Simulation summary

Ta7IrGa2 (No. 10)
functional: r2SCAN
calculated band gap: 0.00 eV

stibnite-type bismuth trisulfide
functional: an optimally tuned hybrid with spin-orbit coupling
calculated band gap: 1.42 eV
measured: band gap = 1.3 eV (298 K)

CaCuF4 (No. 140)
functional: r2SCAN+rVV10
calculated band gap: 2.34 eV

GaSi3O3N3 (No. 187)
functional: G0W0 with spin-orbit coupling
calculated band gap: 2.90 eV

HgGeSiO5 (No. 15)
functional: r2SCAN
calculated band gap: 2.29 eV

CaPbAl4Si4O16 (No. 147)
functional: HSE06
calculated band gap: 6.01 eV

Y3BiO7 (No. 63)
functional: HSE06
calculated band gap: 2.88 eV

ZnBe4O5 (P21)
functional: HSE06
calculated band gap: 6.82 eV

K3Sc4Te8 (No. 166)
functional: r2SCAN+rVV10
calculated band gap: 0.00 eV

Sc31GaSe32S16 (No. 12)
functional: r2SCANh
calculated band gap: 1.58 eV

Al9O14 (No. 12)
functional: HSE06
calculated band gap: 0.00 eV

sulvanite-type copper tantalum selenide
functional: HSE06
calculated band gap: 2.47 eV
measured: band gap = 2.36 eV (powder, optical measurement)

Sc4Rh3 (No. 65), no spin
functional: r2SCAN
calculated band gap: 0.00 eV

BiS2 (C2/m)
functional: HSE06
calculated band gap: 1.69 eV
measured: optical gap = 1.1 eV (at an unstated temperature, by UV-Vis-NIR spectroscopy)

NaSr2IrO6 (P21/c)
functional: HSE06
calculated band gap: 1.21 eV

LaAg35 (No. 187)
functional: LDA
calculated band gap: 0.00 eV